- Al$_{4}$SnCo$_{7}$ (P$\bar{3}$m1): SevenNet-l3i5 (machine-learned potential) elastic constant C44 47.27 GPa, Poisson's ratio (Hill average) 0.391, longitudinal speed of sound in a polycrystal 5.517 km/s, transverse speed of sound in a polycrystal 2.338 km/s, elastic Debye temperature 339.3 K
- Ti$_{3}$La$_{4}$O$_{12}$ (R$\bar{3}$): HSE06 calculated smallest direct gap 4.534 eV; vs observed: optical gap 3.9 eV (at an unstated temperature, from a diffuse-reflectance Tauc plot, on a powder)
- AlInCl$_{6}$ (C2), +1.5% uniaxial deformation along [100]: PBEsol+D3(BJ) onset of strong absorption (10 per μm) 4.150 eV, reflectance at 589 nm 11.64 %, refractive index at 589 nm 2.036, extinction coefficient at 589 nm 0.000, refractive index at 193 nm 2.408, extinction coefficient at 193 nm 0.439
- Al2YCNO (R-3m, rhombohedral): mTASK calculated band gap 0.89 eV